Computed values

compound  symmetry  theory  average volume per atom [Å³ per atom]  observed
orthorhombic Ba1 Cu1 Dy2 O5  Pnma  r²SCAN+D4  14  volume 13.73 Å³/atom (diffraction)